Computed values

cubic Ba2 O6 Sn1 Ti1 in Fm-3m (at 3 GPa) was studied in r2SCAN meta-GGA, where its average volume per atom equals 13 A^3/atom.
cubic PbTiO3 in Pm-3m was studied in HSE12, where its average volume per atom equals 12 A^3/atom. In experiments on PbTiO3 (P4mm), the volume is 12.66 Å³/atom (90 K, diffraction).
Within PET-MAD-S 1.6 (machine-learned potential), rhombohedral Cs2 K2 P2 Zn1 in R-3m (-0.75% biaxial strain parallel to (11-20)) is found to have an average volume per atom of 38 A^3/atom.
Within HSE06 hybrid DFT, trigonal Bi1 Cs1 H1 In1 in P3m1 is found to have an average volume per atom of 34 A^3/atom.